Simulation summary

According to rev-vdW-DF2, phosphorus substituting for tellurium in 2H-tungsten telluride (sublattice concentration 1/16) (remark: doubtful: the moment doesn't fit the electron count, so bands are partly filled on this k-mesh) has a total spin moment per cell of 0.560 μ_B and a maximum spin magnetic moment on a single atom of 0.072 μ_B.

At the PBE level, Hf3VSi4Ge4 [C222] (remark: doubtful: it includes the strain energy of another functional's geometry) shows a formation energy per atom of -0.38 eV atom⁻¹.

According to PBE+D3, monoclinic InAgI₄ [P2/m] has an electron effective mass of 0.80 m_e.

According to PBE, silver substituting for zinc in tetragonal sodium zinc antimonide [P4/nmm] (sublattice concentration 1/8) (remark: doubtful: it includes the strain energy of another functional's geometry) has a ΔE_sub of 0.00 eV.

According to PBE, a (11-20)-oriented surface of trigonal ordered W₀.₅Mo₀.₅N [P3m1] (8.7 Å thick) has an electronic density of states near the Fermi level (within about 0.2 eV) of 0.544 states/eV per atom.

According to PBE, the (001) surface of PdSe2 [Pa-3] (6.3 Å film) has a surface energy σ of 0.18 J/m².

At the PBE level, cubic BaCs [Pm-3m] shows a v_t (polycrystal) of 1.555 km s⁻¹ and a θ_D from elastic constants of 125.7 K.

At the PBEsol level, orthorhombic GaAlPAs [Pmc2₁] shows a frequency of the highest optical mode at Γ in the computed cell of 429.6 1/cm and a mixing energy relative to Al₂PAs and Ga₂PAs in the Pmc21 structure of 5.603 meV/atom.

According to PW91, monoclinic GeCSi₁₄ [Pm] (remark: doubtful: it includes the strain energy of another functional's geometry) has a mixing energy relative to CSi₇ and GeSi₇ in the Pm structure of 20.40 meV/atom.

According to mBJ, M'-YTaO4 [P2/c] has a calculated maximum bandgap in the neighbourhood of the Fermi energy of 5.255 eV and a calculated energy of the lowest unoccupied state relative to the highest occupied state of 5.255 eV. Experiment gives it a band gap of 5.1 eV (powder, absorption edge and luminescence excitation).

According to PBE0@PBE, a (010)-oriented surface of monoclinic zirconium(IV) sulfide [P2₁/c] (6.3 Å thick) has an ionization potential (IP) of 5.20 eV. As measured, ZrS2 (P-3m1) has an ionisation energy of 6.9 eV (single crystal, (001) face, photoemission threshold).

At the r²SCAN level, the (11-20) surface of In2Al3P4As [R3m] (8.0 Å film) (remark: doubtful: it includes the strain energy of another functional's geometry) shows a surface energy σ of 0.81 J/m².

At the r²SCAN level, a (010)-oriented surface of monoclinic MoW₂GeSi₅ [Cm] (9.1 Å thick) shows a workfunction of 4.29 eV.

At the PBE level, a slab cut parallel to the (001) plane of silicon dioxide (thickness ~9 Å, Te replacing the outermost O atoms) shows a calculated energy band gap of 1.55 eV.

According to r2SCAN+D3(BJ), a (001)-oriented surface of monoclinic hafnia [P2₁/c] (7.9 Å thick) has an ionization potential (IP) of 7.49 eV.

According to optB88-vdW, a (110)-oriented surface of chalcopyrite cadmium tin phosphide (8.3 Å thick) has a CBM depth below vacuum of 4.49 eV. In experiments on CdSnP2 (chalcopyrite, I-42d), the electron affinity is 4.41 eV.